When LaB6 [Pm-3m] is calculated with GGA-PBE (remark: doubtful: it includes the strain energy of another functional's geometry), the formation energy is -0.53 eV/atom. Experimentally, it has a formation enthalpy of -400 kJ/mol, or -0.592 eV/atom (cubic hexaboride).
We ran PET-MAD-S 1.6 (machine-learned potential) on Al2InGa3AsN5 [P3] and found that its formation energy is -0.69 eV/atom.
We ran GGA-PBEsol on InGaSbP [I2_12_12_1] and found that its formation energy is -0.15 eV/atom.
When C14 HfCr2 is calculated with GGA-PBEsol, the formation energy is -0.09 eV/atom.
When AlFe2Co3 [P-3m1] is calculated with GGA-PBEsol, the formation energy is -0.24 eV/atom.
When Sc3InSi4O14 [C2] is calculated with GGA-PBE (remark: doubtful: it includes the strain energy of another functional's geometry), the formation energy is -2.94 eV/atom.
When Pb6CdHgSe2Te6 [Imm2] is calculated with GGA-PBE, the formation energy is -0.37 eV/atom.
When chalcopyrite Ga2PAs [I-42d] is calculated with PET-OMat-S (machine-learned potential), the formation energy is -0.37 eV/atom.
We ran SevenNet-l3i5 (machine-learned potential) on FeIrCo12 [R-3] and found that its formation energy is 0.03 eV/atom.
We ran GGA-PBEsol on Ba2GaVO6 [Fm-3m] and found that its formation energy is -2.58 eV/atom.
We ran PBE+D3(BJ) on In3GaSe3S [Pm] and found that its formation energy is -0.51 eV/atom.
We ran MACE-MPA-0 (machine-learned potential) on IrCo2NiAl4 [Pmmm] and found that its formation energy is -0.70 eV/atom.
When MgSn2Br6 [P-31m] is calculated with r2SCAN meta-GGA, the formation energy is -1.16 eV/atom.
When Al6Sb2PAs3 [Cm] is calculated with r2SCAN meta-GGA (remark: doubtful: it includes the strain energy of another functional's geometry), the formation energy is -0.49 eV/atom.
We ran PBE+D3(BJ) on a sheet of InGaSSe [R3m] (1 layer) and found that its formation energy is -0.48 eV/atom.
We ran r2SCAN meta-GGA on a sheet of Janus PtSSe [P3m1] (1 layer) (remark: doubtful: it includes the strain energy of another functional's geometry) and found that its formation energy is -0.43 eV/atom.
We ran GGA-PBE on NaHg [Cmcm] and found that its formation energy is -0.26 eV/atom. Experiment gives it a formation enthalpy of -11 kcal/mol.
When HfZrGe2O8 [I-4] is calculated with r2SCAN meta-GGA, the formation energy is -2.82 eV/atom.
We ran PET-MAD-S 1.6 (machine-learned potential) on a two-dimensional crystal of TaMoS2Se2 [Pm] (1-layer slab) (remark: doubtful: it includes the strain energy of another functional's geometry) and found that its formation energy is -0.95 eV/atom.
When tetragonal γ-LiAlO2 is calculated with PBE+D3(BJ) (remark: doubtful: it includes the strain energy of another functional's geometry), the formation energy is -2.81 eV/atom. Measurements on it find a formation enthalpy of -1188 kJ/mol (298.15 K, isoperibol solution calorimetry).
When MgPb7S8 [P2/m] is calculated with r2SCAN meta-GGA (remark: doubtful: it includes the strain energy of another functional's geometry), the formation energy is -0.76 eV/atom.
We ran DFT-LDA on TaNbAs4 [Cm] (remark: doubtful: it includes the strain energy of another functional's geometry) and found that its formation energy is -0.56 eV/atom.
We ran r2SCAN meta-GGA on Ca3Ag3As2P [P-6] and found that its formation energy is -0.90 eV/atom.
When SnGeSi18 [Cm] is calculated with SCAN (remark: doubtful: it includes the strain energy of another functional's geometry), the formation energy is 0.05 eV/atom.
When In5AlAs6 [Cm] is calculated with r2SCAN meta-GGA, the formation energy is -0.42 eV/atom.
We ran DFT-LDA on a two-dimensional crystal of Ta3Te5S (remark: doubtful: it includes the strain energy of another functional's geometry) and found that its formation energy is -0.39 eV/atom.
We ran SevenNet-0 (machine-learned potential) on AgTe2Se [I4/mmm] and found that its formation energy is -0.05 eV/atom.
When AlWMo [I4mm] is calculated with PET-OMat-S (machine-learned potential), the formation energy is -0.08 eV/atom.
We ran GGA-PBEsol on FeRu2Co3Ni6 [Cm] and found that its formation energy is 0.08 eV/atom.
We ran PET-OMAD-S+D3(BJ) (machine-learned potential) on Hf3ZrSi4Se4 [I4mm] and found that its formation energy is -1.20 eV/atom.
When a two-dimensional crystal of WReS4 [Cm] (1-layer slab) is calculated with PBE+D3(BJ), the formation energy is -0.58 eV/atom.
We ran DFT-LDA on CsCrAsPTe7 [P1] (remark: doubtful: it includes the strain energy of another functional's geometry) and found that its formation energy is 0.01 eV/atom.